Crystal; Symmetry; Case; Method; Remark; Result; measured
Ti2Ni3Cu3; R32; (10-10) surface, 5.9 Å film; hybrid DFT (HSE06); -; WF 4.24 eV; -
Li4Tl2ICl5; I-42m; -; hybrid DFT (HSE06); -; ΔEf -1.54 eV atom⁻¹; -
monoclinic Sn4Ga2In5; C2/m; neutral Sn monovacancy (8-fold site), 33-atom cell, from the pure elements; DFT (r2SCAN); -; formation energy E_f 0.19 eV; -
monoclinic Au2CsF7; C2/c; (001)-oriented surface, 12.6 Å film; hybrid DFT (HSE06); -; VBM depth below vacuum 9.23 eV; -
tetragonal Zn5SeTe4; I-4m2; (100)-oriented surface, 8.5 Å film; DFT (LDA); -; VBM depth below vacuum 5.41 eV; -
trigonal Bi2SrO6; P-31m; neutral interstitial H atom, 27-atom cell, from the pure elements; DFT-PBEsol; -; formation energy E_f -1.01 eV; -
cubic Pd3PrS4; Pm-3n; Y dopant on a Pr site, 1 in 4; DFT-PBEsol; -; "spin polarization around the Fermi energy 58.87 %; total magnetic moment per cell 6.085 Bohr magnetons; largest on-site spin moment 1.887 Bohr magnetons"; -
trigonal HgBr2 (mercuric bromide); P-3m1; -; HSE06+D3; -; computed min. direct gap 2.826 eV; HgBr2 (Cmc21): band gap 3.6 eV (diffuse reflectance)
triclinic InHgTlBr3Cl3; P1; -; SevenNet-l3i5 (machine-learned potential); -; K0 9 GPa; -
triclinic Al2Ga3BAs6; P1; Pb dopant on an Al site (site 1 of 2), 1 in 4; MACE-MPA-0+D3(BJ) (machine-learned potential); -; substitution energy E_sub 1.57 eV; -
PdAu4Ag4; I4/mmm; Li substituting for Ag, 1 in 12; DFT (r2SCAN); -; substitution energy E_sub -0.92 eV; -
trigonal Al3NiCoRh; P3m1; (11-20)-oriented surface, 8.2 Å film; DFT-PBEsol; -; "mean nearest-neighbour distance 2.442 Å; geometric slab thickness excluding atomic radii 6.421 Å; shortest interatomic distance d_min 2.386 Å"; -
monoclinic Al4InP2As3; Cm; -; HISS; -; "computed min. direct gap 2.951 eV; hole eff. mass (directional harmonic avg.) 0.303 mₑ"; -
trigonal Zn2Cu2MgSr; P-3m1; -; r2SCAN+D4; -; computed band gap 0.00 eV; -
triclinic Ag3Co5; P1; Cd dopant on an Ag site (next to 6 Ag and 6 Co), 1 in 12; HSE12s; doubtful: the cells may be in different spin or electronic states, so their differences needn't come from the stated change; "DOS within ~0.4 eV of EF 0.229 states/eV per atom; spin polarization around the Fermi energy -10.75 %; total magnetic moment per cell 43.19 Bohr magnetons; largest on-site spin moment 2.390 Bohr magnetons"; -
monoclinic TiCaF5; C2/c; Pb dopant on a Ti site, 25% Pb; hybrid DFT (HSE06); -; "computed max. energy gap near EF 1.963 eV; computed electronic gap between occupied and empty levels 0.047 eV; total magnetic moment per cell 2 Bohr magnetons; largest on-site spin moment 0.755 Bohr magnetons"; -
hexagonal Co7Fe; P-6m2; -; DFT-PBEsol; doubtful: the cell isn't fully relaxed; "DOS within ~0.4 eV of EF 1.161 states/eV per atom; spin polarization around the Fermi energy -28.76 %; largest on-site spin moment 2.138 Bohr magnetons"; -
orthorhombic V2NbC; Cmcm; (010)-oriented surface, 8.8 Å film; r2SCAN+D3(BJ)-ATM; -; WF 3.94 eV; -
HfZr2PtTe8; P3m1; neutral Zr vacancy (site 1 of 2), 36-atom cell; rVV10; -; DOS within ~0.4 eV of EF 0.452 states/eV per atom; -
cubic RhIr3V12; Fm-3; -; MACE-MPA-0 (machine-learned potential); -; V/N 13.4 Å^3/atom; -
triclinic MnLiPO5; P-1; Si dopant on a P site, 1 in 4; HSE12; -; "computed max. energy gap near EF 3.130 eV; computed electronic gap between occupied and empty levels 3.130 eV; total magnetic moment per cell 1 Bohr magnetons; largest on-site spin moment 2.639 Bohr magnetons"; -
MgZn2S3; Imm2; (010) surface, 5.8 Å film; WC; doubtful: it includes the strain energy of another functional's geometry; surface energy 0.54 J/m²; -
magnesium metasilicate post-perovskite; Cmcm; -; hybrid DFT (HSE06); -; "unit cell dimension a 2.679 Å; b-axis length 9.085 Å; lattice constant c 6.646 Å; theoretical density 4.122 g/cm^3; mean nearest-neighbour distance 1.839 Å; shortest interatomic distance d_min 1.788 Å"; MgSiO3 (enstatite, Pbca): density 3.209 g/cm³ (298 K, given as specific gravity)
trigonal Ga2Ir2ScMg; P-3m1; (11-20)-oriented surface, 6.5 Å film; hybrid DFT (HSE06); -; computed band gap 0.00 eV; -